First-principles data

SevenNet-l3i5 (machine-learned potential) run on TaGeSe2 in P6_3/mmc, No. 194 (remark: without LO-TO splitting) finished: highest zone-center phonon frequency = 311 cm-1
PET-OMat-S (machine-learned potential) run on Co3Nb3Ge2Si in P-62m, No. 189 (remark: without LO-TO splitting) finished: highest zone-center phonon frequency = 369 cm-1
HSE06+D3(BJ) run on C6H13ClN2 in Cmc21, at 3 GPa (remark: without LO-TO splitting) finished: highest zone-center phonon frequency = 3231 cm-1
r2SCAN meta-GGA run on rorisite (CaFCl), +1.2% biaxial strain in the (001) plane (remark: without LO-TO splitting) finished: highest zone-center phonon frequency = 342 cm-1
PET-OMat-S (machine-learned potential) run on Bi6AgCo in R-3, No. 148 (remark: without LO-TO splitting) finished: highest zone-center phonon frequency = 186 cm-1
SevenNet-l3i5 (machine-learned potential) run on TiCa2O3F2 in P4/nmm, No. 129 (remark: without LO-TO splitting) finished: highest zone-center phonon frequency = 852 cm-1
MACE-MPA-0+D3(BJ) (machine-learned potential) run on scandium orthoaluminate in R-3c, No. 167 (remark: without LO-TO splitting) finished: highest zone-center phonon frequency = 759 cm-1
MACE-MPA-0 (machine-learned potential) run on AgCs5O2Te in P4/mmm, No. 123 (remark: without LO-TO splitting) finished: highest zone-center phonon frequency = 480 cm-1
HISS run on Ag2CuSn2 in I4/mmm (remark: without LO-TO splitting) finished: highest zone-center phonon frequency = 166 cm-1
DFT-LDA run on carbon dioxide in P4_2/mnm, No. 136, at 3 GPa (remark: without LO-TO splitting) finished: highest zone-center phonon frequency = 2398 cm-1; vs expt.: CO2 (alpha-CO2 (cubic), Pa-3): highest zone-centre phonon 2344 cm⁻¹ (film, 65 K, infrared transmission spectroscopy)
MACE-MPA-0 (machine-learned potential) run on PdTiS2 in P-6m2, No. 187 (remark: without LO-TO splitting) finished: highest zone-center phonon frequency = 366 cm-1
r2SCAN meta-GGA run on PbAg4 in R-3m, No. 166 (remark: without LO-TO splitting) finished: highest zone-center phonon frequency = 163 cm-1
EAM (force field) run on Pt4Mo in I4/mmm, No. 139 (remark: without LO-TO splitting) finished: highest zone-center phonon frequency = 179 cm-1
PET-OMat-S (machine-learned potential) run on Zr6CuZn in Pm-3 (remark: without LO-TO splitting) finished: highest zone-center phonon frequency = 227 cm-1
SevenNet-l3i5 (machine-learned potential) run on TaSiSe2 in P6_3/mmc, No. 194 (remark: without LO-TO splitting) finished: highest zone-center phonon frequency = 310 cm-1
GFN1-xTB (tight binding) run on GaIn4N4As in I-4m2, No. 119 (remark: without LO-TO splitting) finished: highest zone-center phonon frequency = 448 cm-1